Task: estimate the r2SCAN+U result for Cu4PbSrO4 in No. 2 (temperature: 300).
Answer: lattice thermal conductivity in its best direction at 300 K by the Boltzmann equation in r2SCAN+U 1.22 W/(m K), mean lattice thermal conductivity with one isotope of each element at 300 K by the Boltzmann equation in r2SCAN+U 1.05 W/(m K), share of the heat-carrying phonons' scattering that is by four-phonon collisions at 300 K by the Boltzmann equation in r2SCAN+U 23.0 %, free path beyond which half of the heat is carried at 300 K by the Boltzmann equation in r2SCAN+U 5.7 nm, lattice thermal conductivity along a at 300 K by the Boltzmann equation in r2SCAN+U 0.94 W/(m K) and lattice thermal conductivity along b at 300 K by the Boltzmann equation in r2SCAN+U 1.17 W/(m K)

Task: estimate the ensemble Monte Carlo (on r2SCAN's valleys corrected by HSE06) result for ordered Mg0.2Zn0.8O in No. 156.
Answer: mean velocity of electrons over their first 50 nm at 100 kV/cm and 600 K 0.59 10⁷ cm/s and drift velocity of electrons at 100 kV/cm and 600 K 0.63 10⁷ cm/s

Q: What does DFT (r2SCAN) give for a (011) slab of rubidium beryllium phosphate in No. 33?
A: The surface energy is 0.65 J/m².

Q: What does hybrid DFT (HSE06) give for Ti2La3LiO9 in No. 14?
A: The electronic permittivity is 4.60, the lowest optical vibration at Γ is 53 cm⁻¹ and the highest vibration at Γ, with the longitudinal shift is 738 cm⁻¹.

Q: What does PBEsol+DMFT at 600 K with no U on the anions give for wolframite-type iron(II) tungstate (double counting: following, bands: pbesol, kelvin: 600, wavelength: 633)?
A: The gap of the paramagnet in DMFT's optics is 1.6 eV, the reflectance at 633 nm by DMFT is 21 %, the absorption coefficient at 633 nm by DMFT is 2.5 per μm, the photon energy at which an insulator's absorption reaches 5 per μm by DMFT is 2.4 eV and the solar absorptance of a 200 nm film by DMFT is 31 %.

Task: estimate the r2SCAN+U result for CuRhO2 in P63/mmc.
Answer: lattice thermal conductivity along a at 300 K by the Boltzmann equation in r2SCAN+U 75.55 W/(m K), lattice thermal conductivity along b at 300 K by the Boltzmann equation in r2SCAN+U 75.55 W/(m K), lattice thermal conductivity along c at 300 K by the Boltzmann equation in r2SCAN+U 62.26 W/(m K), lattice thermal conductivity in its best direction at 300 K by the Boltzmann equation in r2SCAN+U 75.55 W/(m K), free path beyond which half of the heat is carried at 300 K by the Boltzmann equation in r2SCAN+U 97.9 nm and mean lattice thermal conductivity with one isotope of each element at 300 K by the Boltzmann equation in r2SCAN+U 74.02 W/(m K)

Task: estimate the DFT (r2SCAN) result for CuNaO in No. 12.
Answer: magnetic moment 0.00 μB per atom

Task: estimate the HSE06 with spin-orbit coupling where it matters, at 300 K result for AlCuSi2P4 in No. 82.
Answer: density-of-states mass of the electrons in HSE06 0.53 mₑ

Task: estimate the DFT (r2SCAN) result for Rh6La3Sb5 in No. 59.
Answer: volume 21.8 Å³ per atom

Q: What does r2SCAN+U give for VMg3O4 in No. 166 (remark: without scattering by spins)?
A: The lattice thermal conductivity along a at 300 K by the Boltzmann equation in r2SCAN+U is 32.60 W/(m K), the lattice thermal conductivity along b at 300 K by the Boltzmann equation in r2SCAN+U is 32.60 W/(m K), the lattice thermal conductivity along c at 300 K by the Boltzmann equation in r2SCAN+U is 21.30 W/(m K), the lattice thermal conductivity in its best direction at 300 K by the Boltzmann equation in r2SCAN+U is 32.60 W/(m K) and the mean lattice thermal conductivity with one isotope of each element at 300 K by the Boltzmann equation in r2SCAN+U is 31.25 W/(m K).

Task: estimate the r2SCAN+U result for VNi4O5 in No. 87.
Answer: volume 9.4 Å³ per atom

Q: What does r2SCAN+rVV10 give for a (110) slab of aluminum antimonide in No. 113?
A: The surface energy is 0.65 J/m².

Task: estimate the PBEsol, with the gap widened to HSE06's result for Au3Rb4Br in No. 123.
Answer: electronic permittivity with the gap widened to HSE06's 4.6 and static permittivity with the gap widened to HSE06's 9.3

Q: What does Boltzmann equation in PET-MAD, on a structure that the potential relaxed and DFT didn't give for magnesium metatitanate in No. 148 (temperature: 300)?
A: The share of the lattice thermal conductivity that is tunnelling between modes at 300 K by the Boltzmann equation in a learned potential is 5.20 %, the share of the heat-carrying phonons' scattering that is by four-phonon collisions at 300 K by the Boltzmann equation in a learned potential is 4.8 %, the free path beyond which half of the heat is carried at 300 K by the Boltzmann equation in a learned potential is 38.9 nm, the lattice thermal conductivity along a at 300 K by the Boltzmann equation in a learned potential is 12.40 W/(m K), the lattice thermal conductivity along b at 300 K by the Boltzmann equation in a learned potential is 12.40 W/(m K) and the lattice thermal conductivity along c at 300 K by the Boltzmann equation in a learned potential is 12.49 W/(m K).
Experimentally, it has a thermal conductivity of 6.7 W/(m K) (ceramic, 298 K, 1.7% porosity) and a thermal conductivity of 7.53 W/(m K) (commercial dielectric ceramic grade).

Q: What does DFT (r2SCAN) give for Pd2NiTi3O in No. 227?
A: The spin polarisation of the current, negative for the minority spin is 0.00 %, the lowest plasma frequency of any direction is 2.50 eV, the highest plasma frequency of any direction is 2.50 eV, the resistivity times mean free path is 18.2 10⁻¹⁶ Ω m², the resistivity times mean free path, along the best axis is 18.2 10⁻¹⁶ Ω m² and the resistivity times mean free path, along the worst axis is 18.2 10⁻¹⁶ Ω m².

Task: estimate the DFT (r2SCAN) result for IrNaO2 in No. 166.
Answer: formation energy -1.17 eV per atom

Task: estimate the TASK result for SnBeAg2S4 in No. 121.
Answer: computed excess of the least direct gap over the band gap in TASK 0.00 eV

Q: What does vdW-DF3-opt2 give for molybdenum ditelluride in No. 11?
A: The volume is 25.4 Å³ per atom.
Experimentally, MoTe2 (P63/mmc) has a volume of 24.96 Å³/atom (diffraction).

Q: What does r2SCAN+rVV10 give for the (21-1) surface of (C2H6)(CH4)(HCl)2(PClF2) in P1 (remark: perhaps lowered by a distortion)?
A: The surface energy is 0.08 J/m².

Task: estimate the DFT (r2SCAN) result for Cu3LiS8 in No. 148.
Answer: magnetic moment 0.00 μB per atom

Task: estimate the DFT (r2SCAN) result for Ga3Ni8Ti in No. 71.
Answer: shear modulus 81 GPa and Young's modulus 214 GPa

Task: estimate the r2SCAN+rVV10 result for a (01-18) slab of Zn2AgLuTe4 in No. 160.
Answer: surface energy 0.51 J/m²

Q: What does DFT (r2SCAN) give for Sn2CaN2 in No. 166?
A: The volume is 18.9 Å³ per atom.

Task: estimate the DFT (r2SCAN) result for ordered Mg0.5Cd0.5 in No. 221.
Answer: formation energy -0.09 eV per atom
As measured, CdMg (Pmma) has a formation enthalpy of -16.7 kJ/mol (298 K).

Task: estimate the DFT (r2SCAN) result for KZrS2 in R-3m.
Answer: density 3.59 g/cm³, energy above competing phases 2 meV/atom, cohesive energy 4.87 eV/atom and states at Fermi level 0.41 per eV per atom

Q: What does DFT (PBEsol) give for the (103) surface of Mg2HfIr2Au in P4/mmm?
A: The surface energy is 1.58 J/m².

Q: What does perturbation theory (r2SCAN) give for SbSe in No. 11 (temperature: 600, bands: hse06, carriers: electrons, doping: 19)?
A: The electronic permittivity, as AMSET was given it is 17.6.

Task: estimate the r2SCAN+U result for Bi3Ni2TaO9 in P21/c.
Answer: volume 12.5 Å³ per atom

Q: What does DFT (r2SCAN) give for Ni6CuO8 in No. 225 (remark: the magnetic order is undecided)?
A: The magnetic moment is 0.07 μB per atom.

Task: estimate the Meep, on r2SCAN with the gap of HSE06 result for BiLaO2Se in No. 63.
Answer: efficiency of a flat lens's zone at 633 nm 74 %

Q: What does r2SCAN+rVV10 give for ordered W0.5Mo0.5S2 in No. 187?
A: The shear modulus is 41 GPa and the Young's modulus is 100 GPa.

Task: estimate the DFT (r2SCAN) result for tantalum dioxide in No. 141.
Answer: density 10.04 g/cm³, energy above competing phases 113 meV/atom, cohesive energy 7.32 eV/atom and states at Fermi level 0.21 per eV per atom
As measured, TaO2 (tetragonal, P42/mnm) has a density of 10 g/cm³ (298 K).